Simulation summary

tetragonal Pt2Cu3Al5 [P4/mmm], -0.75% isotropic strain within the (001) plane by DFT (PBE) → unit-cell edge length a 3.120 Å, lattice parameter c 14.31 Å, D_calc 8.536 g/cm^3, avg. NN distance r_NN 2.616 Å, shortest Pt–X distance (X in the first shell) 2.639 Å, maximum first-shell Pt–neighbour separation r_max 3.120 Å
rhombohedral SnGe [R-3m] by r2SCAN meta-GGA → unit-cell edge length a 4.333 Å, lattice parameter c 21.51 Å, D_calc 5.452 g/cm^3, avg. NN distance r_NN 2.627 Å, shortest Sn–X distance (X in the first shell) 2.650 Å, maximum first-shell Sn–neighbour separation r_max 2.753 Å
monoclinic InGaO3 [C2/m], +0.8% isotropic strain within the (001) plane by DFT (PBEsol) → unit-cell edge length a 13.10 Å, b-axis lattice constant 3.259 Å, lattice parameter c 5.990 Å, D_calc 6.172 g/cm^3, avg. NN distance r_NN 1.906 Å, shortest In–X distance (X in the first shell) 2.112 Å
tetragonal WMoO6 [P4mm], +1.2% isotropic strain within the (001) plane by DFT (PBE) → unit-cell edge length a 5.395 Å, lattice parameter c 4.011 Å, D_calc 5.346 g/cm^3, avg. NN distance r_NN 1.833 Å, shortest Mo–X distance (X in the first shell) 1.719 Å, maximum first-shell Mo–neighbour separation r_max 1.922 Å
trigonal Al3P2As [P3m1], -2.4% isotropic strain within the (0001) plane by DFT (PBEsol) → unit-cell edge length a 3.823 Å, lattice parameter c 9.728 Å, D_calc 2.937 g/cm^3, avg. NN distance r_NN 2.361 Å, shortest As–X distance (X in the first shell) 2.394 Å, maximum first-shell As–neighbour separation r_max 2.447 Å
WC [Cmcm], -3.6% uniaxial strain along [100] by DFT (PBEsol) → unit-cell edge length a 2.915 Å, b-axis lattice constant 9.914 Å, lattice parameter c 3.014 Å, D_calc 14.93 g/cm^3, avg. NN distance r_NN 2.106 Å, shortest C–X distance (X in the first shell) 2.106 Å; vs experimental value: unstrained WC (α, hexagonal, P-6m2): density = 15.7 g/cm³ (293 K)
anti-CdI2-type argentous oxide, -1% axial strain in the [11-20] direction by DFT (PBE) → unit-cell edge length a 3.199 Å, lattice parameter c 5.008 Å, D_calc 8.730 g/cm^3, avg. NN distance r_NN 2.339 Å, shortest Ag–X distance (X in the first shell) 2.339 Å, maximum first-shell Ag–neighbour separation r_max 2.344 Å; vs experimental value: Ag2O (anti-CdI2 type, P-3m1): a = 3.072, c = 4.941 Å (high-temperature/high-pressure form); unstrained Ag2O (Pn-3m): density = 7.14 g/cm³ (298 K)
orthorhombic CoNi3Si8 [Cmmm], +1.6% axial strain in the [010] direction by DFT (PBEsol) → unit-cell edge length a 7.526 Å, b-axis lattice constant 10.87 Å, lattice parameter c 3.768 Å, D_calc 4.953 g/cm^3, avg. NN distance r_NN 2.304 Å, shortest Ni–X distance (X in the first shell) 2.315 Å
β-gallium monosulfide [P63/mmc] by PBE+D3(BJ) → unit-cell edge length a 3.587 Å, lattice parameter c 15.42 Å, D_calc 3.936 g/cm^3, avg. NN distance r_NN 2.340 Å, shortest Ga–X distance (X in the first shell) 2.340 Å, maximum first-shell Ga–neighbour separation r_max 2.447 Å; vs experimental value: a = 3.57, c = 15.4 Å (hexagonal), density = 3.86 g/cm³ (298 K)
monoclinic BeCd4Zn3Te8 [Pm] by DFT-LDA → unit-cell edge length a 7.527 Å, b-axis lattice constant 4.319 Å, lattice parameter c 14.29 Å, D_calc 5.991 g/cm^3, avg. NN distance r_NN 2.598 Å, β (conventional cell) 90.32 deg
delafossite copper indium oxide [R-3m], +2.25% isotropic strain within the (11-20) plane by DFT (PBEsol) → unit-cell edge length a 3.347 Å, lattice parameter c 17.65 Å, D_calc 6.261 g/cm^3, avg. NN distance r_NN 1.933 Å, shortest In–X distance (X in the first shell) 2.189 Å, maximum first-shell In–neighbour separation r_max 2.229 Å; vs experimental value: unstrained CuInO2 (3-layer polytype, R-3m): a = 3.29, c = 17.39 Å (powder)
tetragonal Be12Pt [I4/mmm], +1.5% axial strain in the [001] direction by DFT (PBE) → unit-cell edge length a 7.234 Å, lattice parameter c 4.247 Å, D_calc 4.532 g/cm^3, avg. NN distance r_NN 2.164 Å, shortest Be–X distance (X in the first shell) 2.105 Å, maximum first-shell Be–neighbour separation r_max 2.631 Å; vs experimental value: unstrained Be12Pt (I4/mmm): density = 4.521 g/cm³ (X-ray density); unstrained Be12Pt (ThMn12 type, I4/mmm): a = 7.237, c = 4.252 Å
orthorhombic EuZnSi [Immm] by DFT (PBEsol) → unit-cell edge length a 4.180 Å, b-axis lattice constant 7.289 Å, lattice parameter c 8.093 Å, D_calc 6.612 g/cm^3, avg. NN distance r_NN 2.646 Å, shortest Eu–X distance (X in the first shell) 3.148 Å
trigonal gadolinium orthoaluminate [P3m1] by PBE+D3(BJ) → unit-cell edge length a 3.365 Å, lattice parameter c 6.276 Å, D_calc 6.265 g/cm^3, avg. NN distance r_NN 1.985 Å; vs experimental value: GdAlO3 (perovskite, Pnma): density = 7.44 g/cm³
tetragonal Cd2SSe [P4/mmm], -0.8% axial strain in the [001] direction by DFT (PBEsol) → unit-cell edge length a 3.913 Å, lattice parameter c 5.489 Å, D_calc 6.636 g/cm^3, avg. NN distance r_NN 2.744 Å, shortest Se–X distance (X in the first shell) 2.744 Å, maximum first-shell Se–neighbour separation r_max 2.767 Å
tetragonal Sc4InN5 [I4/mmm] by DFT (PBEsol) → unit-cell edge length a 3.185 Å, lattice parameter c 22.66 Å, D_calc 5.270 g/cm^3, avg. NN distance r_NN 2.222 Å
smithsonite (ZnCO3) [R-3c], at 20 GPa by DFT (PBEsol) → unit-cell edge length a 4.560 Å, lattice parameter c 13.81 Å, D_calc 5.023 g/cm^3, avg. NN distance r_NN 1.427 Å, shortest Zn–X distance (X in the first shell) 2.014 Å, maximum first-shell Zn–neighbour separation r_max 2.014 Å; vs experimental value: ZnCO3 (calcite type (smithsonite), R-3c) at ambient pressure: a = 4.653, c = 15.025 Å (299 K, X-ray diffraction); ZnCO3 (hexagonal, R-3c) at ambient pressure: density = 4.4 g/cm³ (293 K)
PdCu7In4 [P-3m1], +0.5% uniaxial strain along [11-20] by DFT (PBEsol) → unit-cell edge length a 4.338 Å, lattice parameter c 10.83 Å, D_calc 9.466 g/cm^3, avg. NN distance r_NN 2.613 Å, shortest Cu–X distance (X in the first shell) 2.583 Å, maximum first-shell Cu–neighbour separation r_max 3.209 Å
orthorhombic InAlPAs [Pmm2] by DFT (PBE) → unit-cell edge length a 4.107 Å, b-axis lattice constant 4.136 Å, lattice parameter c 5.849 Å, D_calc 4.140 g/cm^3, avg. NN distance r_NN 2.476 Å
monoclinic TaNb2N3 [C2/m], at a pressure of 10 GPa by r2SCAN meta-GGA → unit-cell edge length a 13.55 Å, b-axis lattice constant 3.064 Å, lattice parameter c 6.169 Å, D_calc 10.80 g/cm^3, avg. NN distance r_NN 2.139 Å, shortest Ta–X distance (X in the first shell) 2.073 Å
rhombohedral La2CoNi [R3m], at a pressure of 2 GPa by DFT (PBE) → unit-cell edge length a 4.000 Å, lattice parameter c 21.27 Å, D_calc 6.686 g/cm^3, avg. NN distance r_NN 2.643 Å, shortest Ni–X distance (X in the first shell) 2.309 Å, maximum first-shell Ni–neighbour separation r_max 2.309 Å
orthorhombic PrFe6Ge6 [Cmcm] by DFT (PBE) → unit-cell edge length a 8.250 Å, b-axis lattice constant 17.87 Å, lattice parameter c 5.153 Å
hexagonal SiSb [P-6m2] by DFT (PBEsol) → unit-cell edge length a 3.115 Å, lattice parameter c 5.070 Å, D_calc 5.840 g/cm^3, avg. NN distance r_NN 3.108 Å, shortest Si–X distance (X any atom) 3.108 Å
monoclinic Sc2In3AlN6 [P2/m] by DFT (PBE) → unit-cell edge length a 5.585 Å, b-axis lattice constant 3.220 Å, lattice parameter c 7.883 Å, D_calc 6.388 g/cm^3, avg. NN distance r_NN 2.220 Å, β (conventional cell) 90.23 deg
tetragonal CdSnSSe [P4/mmm], at a pressure of 4 GPa by DFT (PBE) → unit-cell edge length a 4.034 Å, lattice parameter c 5.588 Å, D_calc 6.248 g/cm^3, avg. NN distance r_NN 2.794 Å, shortest Sn–X distance (X in the first shell) 2.794 Å, maximum first-shell Sn–neighbour separation r_max 2.853 Å
hexagonal VPbS2 [P63/mmc], -3% isotropic strain within the (11-20) plane by r2SCAN meta-GGA → unit-cell edge length a 3.217 Å, lattice parameter c 16.84 Å, D_calc 6.933 g/cm^3, avg. NN distance r_NN 2.444 Å, shortest Pb–X distance (X in the first shell) 2.810 Å, maximum first-shell Pb–neighbour separation r_max 3.330 Å
monoclinic V2W3C2N3 [Pm], -1.5% isotropic strain within the (001) plane by DFT-LDA → unit-cell edge length a 4.796 Å, b-axis lattice constant 2.700 Å, lattice parameter c 7.489 Å, D_calc 13.00 g/cm^3, avg. NN distance r_NN 2.087 Å, shortest W–X distance (X in the first shell) 2.113 Å
tetragonal RbKCl2 [P4/mmm], -0.8% axial strain in the [001] direction by DFT (PBE) → unit-cell edge length a 3.921 Å, lattice parameter c 15.57 Å, D_calc 2.713 g/cm^3, avg. NN distance r_NN 3.377 Å, shortest K–X distance (X in the first shell) 3.351 Å, maximum first-shell K–neighbour separation r_max 3.359 Å; vs experimental value: unstrained K0.5Rb0.5Cl (alloy, rock salt, Fm-3m): density = 2.434 g/cm³ (300 K, X-ray density)
Mg2Cd2ZnHgTe6 [C2], -1% biaxial strain in the (100) plane by r2SCAN meta-GGA → unit-cell edge length a 6.541 Å, b-axis lattice constant 19.13 Å, lattice parameter c 6.396 Å, D_calc 5.415 g/cm^3, avg. NN distance r_NN 2.744 Å, shortest Cd–X distance (X in the first shell) 2.818 Å
tetragonal MgPd5P [P4/mmm] by DFT (PBEsol) → unit-cell edge length a 3.883 Å, lattice parameter c 6.859 Å, D_calc 9.431 g/cm^3, avg. NN distance r_NN 2.494 Å
elemental gallium-II [I-43d], -0.5% isotropic strain within the (111) plane by r2SCAN meta-GGA → unit-cell edge length a 5.971 Å, D_calc 6.528 g/cm^3, avg. NN distance r_NN 2.783 Å, shortest Ga–X distance (X in the first shell) 2.783 Å, maximum first-shell Ga–neighbour separation r_max 2.800 Å, out-of-plane strain ε_⊥ for the (111) orientation 0.583 %; vs experimental value: unstrained Ga (orthorhombic, Cmce): density = 5.904 g/cm³
hexagonal Ca6MnN5 [P63/mcm], nonmagnetic calculation by DFT (PBEsol) → unit-cell edge length a 6.150 Å, lattice parameter c 12.17 Å, D_calc 3.043 g/cm^3, avg. NN distance r_NN 2.171 Å; vs experimental value: Ca6MnN5 (P63/mcm): a = 6.227, c = 12.312 Å (powder X-ray diffraction)